* Cs2TeCl4Br2 (I4/mmm): DFT-HSE06 theoretical widest DOS gap near the Fermi level EF 3.084 eV, theoretical E_LUMO − E_HOMO 3.084 eV
* FeLiO₈W₂ (C2/c): DFT-HSE06 (remark: not the ground state) theoretical widest DOS gap near the Fermi level EF 3.474 eV, theoretical E_LUMO − E_HOMO 3.474 eV, max. atomic spin moment ms 4.167 μB [measured: ordered moment = 4.2 μB (for Fe, give or take 0.1, the amplitude of a nearly circular cycloid, at 5 K, by neutron diffraction, on a powder)]
* Pb₇Se₄Te₃ (Cm), Cl incorporated on the Se sublattice (Cl_Se) (site 2 of 4), 1 in 12: DFT-HSE06 theoretical widest DOS gap near the Fermi level EF 0.777 eV, theoretical E_LUMO − E_HOMO 0.000 eV
* CaLiN (P4₂/mmc), neutral vacant Ca site (Va_Ca), 24-atom cell: DFT-HSE06 theoretical widest DOS gap near the Fermi level EF 0.666 eV, theoretical E_LUMO − E_HOMO 0.000 eV, max. atomic spin moment ms 0.404 μB
* Sb₂Se₂Te (R3m): GW (G0W0@r²SCAN) theoretical widest DOS gap near the Fermi level EF 0.606 eV, theoretical E_LUMO − E_HOMO 0.606 eV
* Ga2Al2PAs3 (Cm), O substituting for As (site 4 of 4), 1 in 12: DFT-r2SCAN (remark: doubtful: the moment doesn't fit the electron count, so bands are partly filled on this k-mesh) theoretical widest DOS gap near the Fermi level EF 0.260 eV, theoretical E_LUMO − E_HOMO 0.000 eV
* B4P2AsSb (P-4m2), neutral B-on-P antisite, 32-atom cell: DFT-r2SCAN theoretical widest DOS gap near the Fermi level EF 0.403 eV, theoretical E_LUMO − E_HOMO 0.000 eV
* RbH4VO2F4 (C2/c), neutral H interstitial, 24-atom cell: WC theoretical widest DOS gap near the Fermi level EF 4.224 eV, theoretical E_LUMO − E_HOMO 0.000 eV
* Ba4PBiO (I4mm): DD-RSH-CAM theoretical widest DOS gap near the Fermi level EF 1.262 eV, theoretical E_LUMO − E_HOMO 1.262 eV
* Ca4Sb2S (I-42d), neutral Ca interstitial, 28-atom cell: DFT-HSE06 (remark: doubtful: the moment doesn't fit the electron count, so bands are partly filled on this k-mesh) theoretical widest DOS gap near the Fermi level EF 1.264 eV, theoretical E_LUMO − E_HOMO 0.000 eV, cell spin magnetic moment 1 μB, max. atomic spin moment ms 0.114 μB
* Li₂Na₂O₄Ru (C2/m): HISS (remark: not the ground state) theoretical widest DOS gap near the Fermi level EF 3.383 eV, theoretical E_LUMO − E_HOMO 3.383 eV, max. atomic spin moment ms 1.364 μB
* Cd₆S₄SeTe (P1), Al incorporated on the Cd sublattice (Al_Cd) (next to 2 S, 1 Se and 1 Te), 1 in 12: DFT-r2SCAN theoretical widest DOS gap near the Fermi level EF 0.738 eV, theoretical E_LUMO − E_HOMO 0.000 eV
* SnGeSi4 (P3m1): rSCAN theoretical widest DOS gap near the Fermi level EF 0.302 eV, theoretical E_LUMO − E_HOMO 0.302 eV
* CaO₈Zn₇ (P3m1): DD-PBE0 theoretical widest DOS gap near the Fermi level EF 2.961 eV, theoretical E_LUMO − E_HOMO 2.961 eV
* CdCl₆Na₂Pb (R3), neutral vacant Cl site (Va_Cl) (site 1 of 2), 30-atom cell: r²SCANh theoretical widest DOS gap near the Fermi level EF 2.851 eV, theoretical E_LUMO − E_HOMO 1.247 eV, cell spin magnetic moment 1 μB, max. atomic spin moment ms 0.308 μB
* O₃W (P6₃/mcm), P incorporated on the O sublattice (P_O) (next to 1 W), 1 in 18: DFT-HSE06 (remark: doubtful) theoretical widest DOS gap near the Fermi level EF 0.849 eV [measured: undoped O3W (phase not stated): band gap = 2.8 eV (indirect, approximate)]